formula; symmetry; case; observed; theory; remark; result
RbCsZnO₂; I4mm; -; -; evGW0@r2SCAN; -; theoretical lowest direct bandgap 4.356 eV
AgGaC₄N₄; P4̄3m; -; -; WC; -; E_form 0.5 eV per atom
AgInTe2; R3m; -; AgInTe2 (I-42d): volume 33.02 Å³/atom (diffraction); r²SCAN; -; volume per atom 34 Å³/atom
CuC2N3; Cmcm; -2% biaxial strain in the (001) plane; -; vdW-DF3-opt1; doubtful: it relaxed to a cell whose proportions differ from the given one's by over 8%; volume per atom 12 Å³/atom
ZrAg₅; P4/mmm; -; -; vdW-DF2; -; volume per atom 21 Å³/atom
PbSe2; I4/mcm; +1.5% biaxial strain in the (001) plane; -; vdW-DF3-opt2; without LO-TO splitting; highest phonon wavenumber at q = 0 (without LO–TO splitting) 249 cm-1
CaRu₂C₂; Fddd; -; -; PBEsol; -; electrical resistivity at 300 K 31 μΩ cm
HfTiN2O; I4mm; -; -; PBEsol; -; "elastic stiffness c33 265.2 GPa; elastic stiffness c44 22.38 GPa; Poisson's ratio (Hill) 0.381; longitudinal wave speed c_L in a polycrystal 6.238 km/s; isotropic aggregate V_S 2.732 km/s; elastic-constant Debye temperature T_D 368.2 K"
CB₄Cl₆O; R3m; 1.5 GPa; CB4Cl6O (R3m) at ambient pressure: volume 22.69 Å³/atom (292 K, diffraction); r2SCAN+D3(BJ); -; volume per atom 19 Å³/atom
AgTlSiSe4; I-4; -; -; r²SCAN; -; m_e* 0.17 m₀
Ti₂MoSi; Ama2; -; -; PET-MAD-S 1.6 (machine-learned potential); -; lowest zone-center optical phonon frequency (negative if imaginary) 156.4 cm-1
CdAlInS4; I-4; -; -; BLYP; -; "hole effective mass (harmonic mean over directions) 1.038 m₀; max. Γ phonon freq. (computed cell) 403.5 cm-1"
ScTaN₂O; Ima2; -; -; MACE-MPA-0 (machine-learned potential); doubtful; E_form -1.9 eV per atom
InAl2N3; I-4m2; +1.5% uniaxial strain along [110]; -; WC; -; theoretical lowest direct bandgap 1.822 eV
Sc2RuZn2; I4/mmm; -; -; r2SCAN+SOC; -; DOS near E_F (about ±0.2 eV) 0.279 states/eV per atom
NbZrTa₂Si₂; Fmm2; -; -; PET-MAD-S 1.6 (machine-learned potential); -; lowest zone-center optical phonon frequency (negative if imaginary) 115.4 cm-1